Simulation summary

crystal & space group & case & experiment & method & remark & result \\
\hline
monoclinic La$_4$CSe$_3$(110) surface & No. 13 & 10.7 Å slab & - & GGA-PBEsol & - & DOS within ~0.2 eV of E$_F$ 0.402 states/eV per atom \\
hexagonal Zn$_6$TaTi$_2$ & No. 191 & zinc-site magnesium (MgZn), sublattice concentration 1/18 & - & r²SCAN+SOC & - & DOS within ~0.4 eV of E$_F$ 0.614 states/eV per atom \\
tetragonal Au$_4$RhSc$_5$ & No. 123 & - & - & r2SCAN meta-GGA & - & a-axis length 3.331 Å; unit-cell edge length c 16.96 Å; mass density 9.841 g/cc; nearest-neighbor distance averaged over all atoms 2.889 Å; minimum interatomic distance 2.829 Å \\
tetragonal ZnNi$_4$(100) surface & No. 87 & 8.3 Å slab & - & HSE06 hybrid DFT & - & magnetization M 0.66 Bohr magnetons per atom \\
CaAgGe2 & Pnma & - & - & r2SCAN meta-GGA & - & calculated E$_g$ 0.00 eV \\
monoclinic Sn$_2$Ga$_2$In$_3$ & No. 12 & - & - & GGA-PBEsol & - & a-axis length 10.19 Å; b 5.100 Å; unit-cell edge length c 6.405 Å; mass density 7.208 g/cc; nearest-neighbor distance averaged over all atoms 2.909 Å; conventional unit cell angle β 92.87 ° \\
monoclinic Pd$_6$Pt$_2$Nb(001) surface & No. 12 & 17.7 Å slab & - & r²SCAN+D3(BJ) & - & DOS within ~0.2 eV of E$_F$ 0.812 states/eV per atom \\
cubic HgYb & No. 221 & - & - & BEEF-vdW & - & DOS within ~0.4 eV of E$_F$ 0.512 states/eV per atom \\
monoclinic Co$_3$Fe$_5$B$_8$ & No. 6 & neutral vacant boron site (VB) (site 3 of 8), supercell of 32 atoms & - & HSE06 hybrid DFT & - & DOS within ~0.4 eV of E$_F$ 0.248 states/eV per atom; near-E$_F$ spin polarization -4.60 %; net spin magnetisation per cell 27.79 μB; largest single-site spin moment (m$_{max}$) 2.725 μB \\
orthorhombic MoCl$_3$Br & No. 71 & - & - & rVV10 & - & calculated E$_g$ 0.00 eV \\
orthorhombic silver antimony sulfide (AgSbS$_2$) & No. 62 & (100)-oriented surface, 12.4 Å slab & bulk AgSbS2 (miargyrite, monoclinic, Cc): band gap = 1.72 eV (powder, diffuse reflectance spectroscopy) & optPBE-vdW & - & calculated direct band gap 0.647 eV \\
In5Cl3I2 & C2/m & (100) surface, 19.0 Å film & - & GGA-PBEsol & - & ionization potential 5.00 eV \\
monoclinic PtCo$_5$Ir$_2$Ru$_2$ & No. 12 & - & - & r2SCAN meta-GGA & - & magnetization M 1.18 Bohr magnetons per atom \\
monoclinic Rb$_2$Se$_5$ & No. 12 & - & - & r2SCAN meta-GGA & - & heat of formation -0.70 eV per atom \\
Zr7TaC4N4 & Pm & Mo substituting for Zr (site 3 of 7), 1 in 21 & - & r2SCAN meta-GGA & - & a-axis length 7.756 Å; b 3.204 Å; unit-cell edge length c 7.868 Å; average distance from the dopant site to its 6 nearest neighbors 2.261 Å; relative change in volume per atom -0.756 % \\
orthorhombic Ga$_2$PtIrLa & No. 67 & platinum-site copper (CuPt), sublattice concentration 1/6 & - & r2SCAN meta-GGA & - & DOS within ~0.4 eV of E$_F$ 0.475 states/eV per atom \\
trigonal CuAg$_2$Co & No. 156 & copper-site cadmium (CdCu) (next to 3 Ag, 3 Co and 6 Cu), 16.7% Cd doping & - & SOGGA & - & DOS within ~0.4 eV of E$_F$ 0.630 states/eV per atom; near-E$_F$ spin polarization -52.13 %; net spin magnetisation per cell 10.17 μB; largest single-site spin moment (m$_{max}$) 1.779 μB \\
monoclinic ZnAg$_2$SiO$_4$ & No. 7 & zinc-site selenium (SeZn), sublattice concentration 1/4 & - & HSE06 hybrid DFT & - & calculated largest energy gap near the Fermi level 2.015 eV; calculated E$_{LUMO}$ − E$_{HOMO}$ 2.015 eV \\
NiAlS2 & I-42d & neutral S vacancy, 32-atom cell & - & r2SCAN meta-GGA & doubtful: the cells may differ in a second way, such as a distortion that only some of them made, so their differences needn't come from the stated change & DOS within ~0.4 eV of E$_F$ 0.292 states/eV per atom \\
HfZrS6 & - & sheet & - & r2SCAN meta-GGA & - & nearest-neighbor distance averaged over all atoms 2.329 Å; geometric thickness (center to center of the outermost atoms) 5.881 Å; a-axis length 3.622 Å; b 5.158 Å; average distance from Zr to its 8 nearest neighbors 2.642 Å; average distance from Hf to its 8 nearest neighbors 2.625 Å \\
tetragonal Be$_2$CaN$_2$ & No. 140 & - & volume = 10.64 Å³/atom (diffraction) & r2SCAN meta-GGA & - & mean atomic volume 10.5 Å3/atom \\
tetragonal aluminum monoxycarbide (Al$_2$CO) & No. 122 & - & - & r2SCAN meta-GGA & - & reciprocal of the direction-averaged inverse hole effective mass 1.310 m₀ \\
tetragonal Mg$_4$SrBa$_3$ & No. 123 & - & - & TM & - & DOS within ~0.4 eV of E$_F$ 1.020 states/eV per atom \\
kesterite Cu2ZnSnSe4 & I-4 & Ir substituting for Cu (site 1 of 2), 1 in 10 & - & r²SCAN+D3(BJ)-ATM & - & energy of substitution 2.72 eV \\
monoclinic Nb$_4$Ti(100) surface & No. 12 & 20.2 Å slab & - & HSE06 hybrid DFT & doubtful: it includes the strain energy of another functional's geometry & surface energy γ 2.54 J/m2 \\
orthorhombic Ag$_5$Au$_5$Ba$_2$ & No. 47 & neutral vacant barium site (VBa) (next to 12 Ag and 6 Au), supercell of 24 atoms & - & r²SCAN+SOC & - & DOS within ~0.4 eV of E$_F$ 0.311 states/eV per atom \\
tetragonal Ga$_4$Pd$_3$IrY$_2$ & No. 115 & iridium-site platinum (PtIr), sublattice concentration 1/4 & - & r2SCAN meta-GGA & - & energy of substitution -0.53 eV \\
tetragonal Ni$_4$Rh(001) surface & No. 139 & 8.7 Å slab & - & r2SCAN meta-GGA & - & surface energy γ 2.57 J/m2 \\
cubic SiC$_2$N$_4$ & No. 224 & silicon-site gold (AuSi), sublattice concentration 1/8 & - & r²SCAN+D3(BJ)-ATM & - & net spin magnetisation per cell 3 μB; largest single-site spin moment (m$_{max}$) 0.772 μB \\
triclinic Be$_4$SiGe$_3$P$_2$Sb$_2$As$_4$ & No. 1 & - & - & r2SCAN meta-GGA & - & heat of formation -0.16 eV per atom \\
Zr2Pd9Ag & P4/mmm & Co substituting for Pd (site 3 of 4), 1 in 18 & - & r2SCAN meta-GGA & - & DOS within ~0.4 eV of E$_F$ 0.474 states/eV per atom; near-E$_F$ spin polarization -16.05 %; net spin magnetisation per cell 1.985 μB; largest single-site spin moment (m$_{max}$) 1.889 μB \\
hexagonal AlV$_4$MgC$_2$(11$\bar{2}$0) surface & No. 187 & 5.8 Å slab & - & GGA-PBEsol & - & surface energy γ 2.89 J/m2 \\